Computed values

We ran revTPSS on trigonal AlGa6La2 (P-3m1) and found that its V/N is 20 Å³/atom.
When monoclinic In2Si2O7 (C2/m) is calculated with DFT-HSE06, the electron Fermi-surface complexity factor calculated with the HSE06 hybrid functional is 1, the me* (HSE06, lightest direction) is 0.37 m_0, the maximum eigenvalue of the electron effective mass tensor at the HSE06 level is 0.43 m_0, the assured n-type complexity factor calculated with the HSE06 hybrid functional is 1, the assured m*_DOS,e (HSE06) is 0.38 m_0 and the smallest HSE06 direct gap between the first and second conduction bands near the band edge (up to 5 eV) is 3.52 eV.
We ran r2SCAN+rVV10 on tetragonal AcOCl (P4/nmm) and found that its V/N is 21 Å³/atom. Experimentally, AcOCl (P4/nmm) has a volume of 21.31 Å³/atom (diffraction).
We ran r2SCAN+rVV10 on the (211) surface of Rb2HgSnTe4 (I-42m) and found that its surface energy per unit area is 0.3 J/m².
We ran r2SCAN+rVV10 on rhombohedral AuK3Se2 (R-3c) and found that its donor level depth EC − ED (hydrogenic model) is 253.1 meV, its hydrogenic donor radius is 5.1 angstrom and its static relative permittivity εr screening a point charge is 6.1.
We ran r2SCAN+rVV10 on monoclinic InHg2CuSe4 (Cm) and found that its density is 7.02 g/cm³, its energy relative to the most stable decomposition products is 32 meV/atom, its atomisation energy per atom is 2.73 eV/atom and its density of states at the Fermi energy is 0.01 per eV per atom.
We ran DFT-r2SCAN on the (112) surface of tetragonal Ir3MoTi4 (I4/mmm) and found that its surface energy per unit area is 2.7 J/m².
When the (111) surface of LiPdPt6 (Fm-3m) is calculated with RPBE, the Ead of H using RPBE is -0.46 eV, the Ead of O using RPBE is 1.08 eV and the RPBE adsorption energy of H relative to that of O is -1.55 eV.
When orthorhombic Ti2HfN (Cmmm) is calculated with DFT-r2SCAN, the shear elastic modulus is 102 GPa and the E-modulus is 252 GPa.
We ran DFT-r2SCAN on brownmillerite In2Sr2O5 and found that its clamped-ion permittivity ε∞ computed with the r2SCAN functional is 3.86.
When tetragonal Ti4ON4 (I4/m) is calculated with r2SCAN+rVV10, the magnetic moment per atom is 0.0 μB per atom.
When tetragonal BeZn3Te4 (I-42m) is calculated with DFT-r2SCAN, the V/N is 27 Å³/atom.
We ran DFT-r2SCAN on the (1-20) surface of triclinic Pt4Ni7 (P-1) and found that its workfunction is 5.0 eV.
We ran HSE06+D3 on GaCsS2-mC16 and found that its V/N is 29 Å³/atom. Experimentally, GaCsS2 (C2/c) has a volume of 30.83 Å³/atom (diffraction).
We ran DFT-r2SCAN on orthorhombic TeSeO4 (Ima2) and found that its magnetic moment per atom is 0.0 μB per atom.
We ran r2SCAN+rVV10 on tetragonal MgCa3S4 (P4/mmm) and found that its V/N is 22 Å³/atom.